1. ZrPtS₄ (space group P2/m), +2% uniaxial deformation along [010]: PBE+D3(BJ) mean atomic volume 19.8 Å^3/atom
2. ordered In₀.₄Ga₀.₆As (space group R3m): DFT (PBEsol) density 5.423 g cm⁻³, average nearest-neighbor distance ⟨d_NN⟩ 2.497 Å, a 4.125 Å, length of lattice vector c 50.72 Å, average of the 4 shortest interatomic distances from the As site 2.531 Å
3. Y₂CdS₄ thiospinel, at 0.5 gigapascals: r2SCAN+D3(BJ)-ATM lowest optical-branch frequency at the BZ center (negative for an imaginary mode) 57.90 cm-1, ⟨ε_∞⟩ 5.561, directionally averaged long-wavelength refractive index 2.358, birefringence n_∥ − n_⊥ relative to the optic axis 0.000
4. AgIn (space group P4/mmm), biaxially strained by +3.6% in the (001) plane, cell otherwise fixed: PET-OMat-S (machine-learned potential) lowest optical-branch frequency at the BZ center (negative for an imaginary mode) 61.32 cm-1
5. ordered InAs₀.₂₅Sb₀.₇₅ (space group P3m1), in the unit cell of Ga₄AsSb₃: DFT (PBE) electronic density of states near the Fermi level (within about 0.2 eV) 0.028 states/eV per atom
6. Li2PtF6 (space group P42/mnm), +1% biaxial strain in the (001) plane: DFT (PBEsol) (remark: without LO-TO splitting) highest optical phonon frequency at Γ 624 cm-1
7. Hf2Ta3WC6 (space group Cm), +1% biaxial strain in the (001) plane: SevenNet-0 (machine-learned potential) mean atomic volume 11.6 Å^3/atom
8. Tl2201 (space group I4/mmm), +1.5% uniaxial deformation along [110]: DFT (PBE) electronic density of states near the Fermi level (within about 0.4 eV) 0.122 states/eV per atom, ΔE vs. the undeformed cell 1.021 meV atom⁻¹, uniaxial stress (tension positive) 1.356 GPa
9. MoPtSi (space group F4̄3m): PET-OMat-S (machine-learned potential) mean atomic volume 17.4 Å^3/atom
10. Ti₂Ni₂Cu₂Al₉ (space group P3m1), +1.12% shear, axes [0001] and [112̄0]: DFT (PBEsol) average nearest-neighbor distance ⟨d_NN⟩ 2.483 Å, shortest Cu nearest-neighbour distance 2.414 Å, longest Cu–neighbour distance in the first coordination sphere 3.120 Å
11. In₂AlAsSb₂ (space group P3m1), biaxial ε_∥ = +2%, (0001) plane: r2SCAN meta-GGA strain perpendicular to the (0001) plane -1.170 %
12. InGaAl2N4 (space group Cm), +4.5% uniaxial strain along [001], other dimensions held: DFT (PBE) computed bandgap energy 1.24 eV
13. ferroelectric sodium nitrite, biaxial ε_∥ = -3.6%, (100) plane: GW (G0W0 from PBE) computed bandgap energy 6.51 eV [measured: unstrained NaNO2 (Imm2): optical gap = 3.22 eV (77 K, optical absorption onset)]
14. GeSiN₂O (space group P2₁), biaxial ε_∥ = +0.75%, (010) plane: DFT (PBEsol) static dielectric constant κ 6.9
15. tungsten(IV) oxide (space group P6₃/mmc): r2SCAN+rVV10 computed bandgap energy 1.18 eV
16. fluorite cadmium(II) fluoride (space group Fm3̄m), at 3 gigapascals: DFT-LDA computed bandgap energy 3.09 eV [measured: CdF2 (Fm-3m) at ambient pressure: band gap = 8.0 eV (approximate)]
17. rocksalt titanium mononitride (space group Fm3̄m), uniaxially strained by +3% along [001], zero transverse strain: r2SCAN meta-GGA (remark: without LO-TO splitting) highest optical phonon frequency at Γ 515 cm-1
18. rubidium auride (space group Pm3̄m): PBE0 computed minimum direct energy gap 2.268 eV
19. ordered Ga₀.₃₇₅Al₀.₆₂₅N (space group P3m1), P3m1 atomic arrangement with 38% mixed pairs: DFT (PBE) (remark: doubtful: it includes the strain energy of another functional's geometry) energy measured from that of the P3m1 ordering with an unlike-pair fraction of 25% -0.056 meV atom⁻¹
20. Cu₂NiSn (space group Amm2), biaxial ε_∥ = +2%, (001) plane: DFT (PBEsol) electronic density of states near the Fermi level (within about 0.2 eV) 0.432 states/eV per atom, ΔE vs. the undeformed cell 6.358 meV atom⁻¹, mean in-plane normal stress in the tension-positive convention 3.973 GPa
21. Ga4Al3As6P (space group I-4m2): GFN1-xTB (tight binding) elastic stiffness constant C44 39.69 GPa, Hill-averaged Poisson ratio 0.283, empirical Vickers hardness estimate 4.619 GPa, longitudinal acoustic velocity (polycrystalline average) 4.819 km/s, polycrystalline shear wave velocity 2.649 km/s, Debye temperature from elastic constants 309.7 K
22. ordered Ba₀.₅Ca₀.₅TiO₃ (space group P4/mmm), biaxial ε_∥ = +1.5%, (001) plane: DFT (PBEsol) a 3.977 Å, length of lattice vector c 7.748 Å, density 5.003 g cm⁻³, average nearest-neighbor distance ⟨d_NN⟩ 2.110 Å, shortest Ca nearest-neighbour distance 2.702 Å, longest Ca–neighbour distance in the first coordination sphere 2.812 Å
23. LaYSc₂O₆ (space group Fm3̄m): MACE-MPA-0 (machine-learned potential) Voigt–Reuss–Hill shear modulus 91.59 GPa, Hill Young's modulus E_H 231.6 GPa, elastic stiffness constant C11 341.0 GPa, elastic stiffness constant C12 74.85 GPa, elastic stiffness constant C44 71.04 GPa
24. ErTlSeTe (space group R3m): r2SCAN meta-GGA electronic density of states near the Fermi level (within about 0.2 eV) 0.207 states/eV per atom, avg. Fermi velocity v_F 0.974 10⁵ m/s, spin polarisation near the Fermi level -67.22 %, maximum site-projected spin moment 2.920 μ_B